Calculated properties

Formula & Symmetry & System & experiment & Theory & Remark & Result \\
\hline
Al3Zr3C5 & P6_3/mmc, #194 & -4.5% (10-10) biaxial strain, out-of-plane dimension fixed & - & DFT (r2SCAN) & - & density of states within about 0.4 eV of the Fermi level 0.082 states/eV per atom; energy relative to the unstrained cell 87.12 meV/atom; mean in-plane stress, positive in tension -28.01 GPa \\
Sb4Ga3P5As2 & R3m & - & - & PW91 & - & density of states within about 0.4 eV of the Fermi level 0.280 states/eV per atom \\
Ti4CuLiS8 & F-43m, #216 & uniaxial ε_[111] = +2%, ε⊥ = 0 & - & DFT (PBEsol) & doubtful & density of states within about 0.4 eV of the Fermi level 0.499 states/eV per atom \\
WMo2ReS8 & P3m1 & -1% biaxial strain in the (0001) plane & - & PBE+D3(BJ) & - & density of states within about 0.4 eV of the Fermi level 0.246 states/eV per atom; largest spin moment on one atom 0.000 μB; energy relative to the unstrained cell 2.275 meV/atom; mean in-plane stress, positive in tension -2.115 GPa \\
Fe2CoPd & Amm2 & - & - & DFT (PBE) & - & density of states within about 0.4 eV of the Fermi level 0.923 states/eV per atom; spin polarisation near the Fermi level -63.39 %; largest spin moment on one atom 2.903 μB \\
Co3La7 & P6_3mc, #186 & lattice parameters set to La7Pd3 values & - & optB86b-vdW & - & density of states within about 0.4 eV of the Fermi level 1.291 states/eV per atom \\
HfWS4 & P-3m1, #164 & - & - & PBE+D3(BJ) & - & density of states within about 0.4 eV of the Fermi level 0.125 states/eV per atom \\
TaTiGeSi3 & C222, #21 & -4.5% (010) biaxial strain & - & LDA+SOC & - & density of states within about 0.4 eV of the Fermi level 0.304 states/eV per atom \\
Ti2WTa4C7 & Cm, #8 & -1.6% (001) biaxial strain & - & DFT (r2SCAN) & doubtful: the average over energy may be far from the value at the Fermi level itself, and can even change the other way & density of states within about 0.4 eV of the Fermi level 0.298 states/eV per atom \\
Mo2Gd2O7 & Fd-3m, #227 & uniaxial strain ∥ [001]: +1% & unstrained Mo2Gd2O7 (Fd-3m): ordered moment = 5.7 μB (for Gd, 1.7 K, neutron powder diffraction) & DFT (PBEsol) & - & density of states within about 0.4 eV of the Fermi level 0.491 states/eV per atom; spin polarisation near the Fermi level 16.17 %; largest spin moment on one atom 6.796 μB; energy relative to the unstrained cell 0.771 meV/atom; uniaxial stress, positive in tension 2.269 GPa \\
Ni3CdGe4O8 & Pm & - & - & DFT (r2SCAN) & not the ground state & density of states within about 0.4 eV of the Fermi level 0.129 states/eV per atom; spin polarisation near the Fermi level -82.16 %; largest spin moment on one atom 1.614 μB \\
ordered TiS0.5SeTe0.5 & P3m1, #156 & - & - & r2SCAN+D3(BJ) & - & density of states within about 0.4 eV of the Fermi level 0.436 states/eV per atom \\
ordered Pd2Ge0.75Si0.25 & Pmm2, #25 & at p = 16 GPa & - & DFT (r2SCAN) & - & density of states within about 0.4 eV of the Fermi level 0.385 states/eV per atom \\
ordered Si1.5Ge0.5C & Cm, #8 & +1.5% (001) biaxial strain & - & r2SCAN+rVV10 & - & density of states within about 0.4 eV of the Fermi level 0.094 states/eV per atom \\
CuMgCaS3 & P-62m, #189 & - & - & WC & doubtful & density of states within about 0.4 eV of the Fermi level 0.505 states/eV per atom \\
Co12TaTi3 & R-3m, #166 & +2.4% (0001) biaxial strain & - & optB86b-vdW & - & density of states within about 0.4 eV of the Fermi level 1.262 states/eV per atom \\